Task: estimate the HSE06 result for As incorporated on the Te sublattice (AsTe) (site 2 of 2) in ordered BaSe0.25Te0.75 [Pmmm] (substitution level 1/12).
Answer: calculated widest gap near the Fermi level 1.080 eV, calculated gap between filled and empty levels 0.910 eV, net spin moment of the cell 1 μB and largest spin moment on one atom 0.681 μB

Q: What does revPBE0 give for a neutral Sb-on-S antisite in SbSBr [C2/m] (36-atom cell) (remark: doubtful)?
A: The calculated widest gap near the Fermi level is 1.169 eV.
As measured, undoped SbSBr (Pnma) has an optical gap of 2.2 eV (approximate, light absorption).

Q: What does WC give for cubic cadmium sulphide [F-43m]?
A: The calculated widest gap near the Fermi level is 0.943 eV and the calculated gap between filled and empty levels is 0.943 eV.
Measurements on it find a band gap of 2.42 eV (sphalerite, 298 K).

Task: estimate the HISS result for TaLaN2O [P2_1/m].
Answer: calculated widest gap near the Fermi level 3.858 eV and calculated gap between filled and empty levels 3.858 eV
Measurements on TaLaN2O (monoclinic perovskite, C2/m) find a band gap of 1.95 eV (powder, UV-vis diffuse reflectance).

Q: What does HSEsol give for a neutral Se self-interstitial (Se_i) in MnCs2Se2 [Ibam] (30-atom supercell) (remark: not the ground state)?
A: The calculated widest gap near the Fermi level is 2.471 eV, the calculated gap between filled and empty levels is 2.471 eV, the net spin moment of the cell is 30 μB and the largest spin moment on one atom is 4.515 μB.

Q: What does BLYP give for Li incorporated on the Si sublattice (LiSi) (site 1 of 2) in α-silicon nitride (substitution level 1/24)?
A: The calculated widest gap near the Fermi level is 4.242 eV and the calculated gap between filled and empty levels is 0.057 eV.
Measurements on undoped Si3N4 (P31c) find an optical gap of 5.6 eV (powder, diffuse reflectance edge).

Task: estimate the HSE06 result for a neutral O-site vacancy (VO) (4-fold site) in Ti2MgCaO6 [R3] (40-atom supercell).
Answer: calculated widest gap near the Fermi level 3.347 eV and calculated gap between filled and empty levels 1.798 eV

Q: What does HSE06 give for Bi incorporated on the Se sublattice (BiSe) in CdCuCsSe2 [Cmme] (substitution level 1/12)?
A: The calculated widest gap near the Fermi level is 1.609 eV and the calculated gap between filled and empty levels is 0.000 eV.

Q: What does HSE06 give for Bi incorporated on the Sn sublattice (BiSn) in strontium orthostannate (Sr2SnO4) [P4_2/ncm] (substitution level 1/4)?
A: The calculated widest gap near the Fermi level is 1.742 eV and the calculated gap between filled and empty levels is 0.000 eV.
In experiments on undoped Sr2SnO4 (Cmce), the optical gap is 4.6 eV (roughly, at an unstated temperature, by optical absorption).

Q: What does DD-RSH-CAM give for InAuTe2 [Pbcn]?
A: The calculated widest gap near the Fermi level is 1.896 eV and the calculated gap between filled and empty levels is 1.896 eV.

Task: estimate the HSE06 result for Se substituting for N in MgMoN2 [P63/mmc] (1 in 16) (remark: doubtful).
Answer: calculated widest gap near the Fermi level 0.697 eV

Q: What does vdW-DF2 give for a neutral Ba-site vacancy (VBa) (6-fold site) in Mg2Ba2Sb2O [P6_3/mmc] (42-atom supercell) (remark: doubtful: the moment doesn't fit the electron count, so bands are partly filled on this k-mesh)?
A: The calculated widest gap near the Fermi level is 1.107 eV and the calculated gap between filled and empty levels is 0.000 eV.

Q: What does HSE06 give for a neutral Sb-on-As antisite (SbAs) (site 3 of 3) in Ga7As5Sb2 [Imm2] (28-atom supercell)?
A: The calculated widest gap near the Fermi level is 0.749 eV and the calculated gap between filled and empty levels is 0.749 eV.

Q: What does LC-ωPBE give for a neutral Cr-site vacancy (VCr) in CrK2FrO4 [I-42m] (32-atom supercell) (remark: doubtful)?
A: The calculated widest gap near the Fermi level is 4.643 eV and the calculated gap between filled and empty levels is 4.643 eV.

Q: What does HSE06 give for H substituting for O (site 1 of 6) in TaNbO5 [C2] (1 in 20)?
A: The calculated widest gap near the Fermi level is 3.072 eV, the calculated gap between filled and empty levels is 0.841 eV and the net spin moment of the cell is 1 μB.

Q: What does DD-r²SCANH give for K2NiF4-type dicalcium silicate?
A: The calculated widest gap near the Fermi level is 7.606 eV and the calculated gap between filled and empty levels is 7.606 eV.

Q: What does SCAN0 give for Zn substituting for Cd in K2CaCdSb2 [P-4m2] (1 in 4)?
A: The calculated widest gap near the Fermi level is 2.206 eV and the calculated gap between filled and empty levels is 2.206 eV.

Q: What does BEEF-vdW give for Fe incorporated on the Bi sublattice (FeBi) (7-fold site) in triclinic bismuth niobate (substitution level 1/4)?
A: The calculated widest gap near the Fermi level is 0.839 eV and the calculated gap between filled and empty levels is 0.839 eV.
Measurements on BiNbO4 (P-1) find an optical gap of 3.36 eV (at an unstated temperature, by diffuse reflectance, on a polycrystal).

Task: estimate the r²SCAN+rVV10 result for Cu substituting for Zn in Ca3ZnMnO6 [R-3c] (1 in 4) (remark: not the ground state).
Answer: calculated widest gap near the Fermi level 1.581 eV and calculated gap between filled and empty levels 1.581 eV

Task: estimate the revM06 result for β-OsP4 [P-1].
Answer: calculated widest gap near the Fermi level 3.779 eV and calculated gap between filled and empty levels 3.779 eV
Experiment gives it a band gap of 0.6 eV (h, triclinic, powder, 450 to 500 K, thermal gap, twice the resistivity activation energy, resistivity vs temperature).

Task: estimate the LDA result for Bi substituting for Al in gahnite (ZnAl2O4) (1 in 8).
Answer: calculated widest gap near the Fermi level 2.127 eV and calculated gap between filled and empty levels 2.127 eV

Task: estimate the DD-r²SCANH result for N substituting for O (6-fold site) in Ca6PtO8 [Fm-3m] (1 in 32) (remark: doubtful).
Answer: calculated widest gap near the Fermi level 3.155 eV and calculated gap between filled and empty levels 3.155 eV

Q: What does HSE06 give for a neutral H-site vacancy (VH) (6-fold site) in PtRb3H5 [P4/mbm] (36-atom supercell)?
A: The calculated widest gap near the Fermi level is 2.765 eV, the calculated gap between filled and empty levels is 0.675 eV, the net spin moment of the cell is 1 μB and the largest spin moment on one atom is 0.020 μB.

Task: estimate the HSE06 result for Te incorporated on the I sublattice (TeI) in H6AlO4I [C2/c] (substitution level 1/4).
Answer: calculated widest gap near the Fermi level 2.853 eV, calculated gap between filled and empty levels 1.445 eV, net spin moment of the cell 1 μB and largest spin moment on one atom 0.452 μB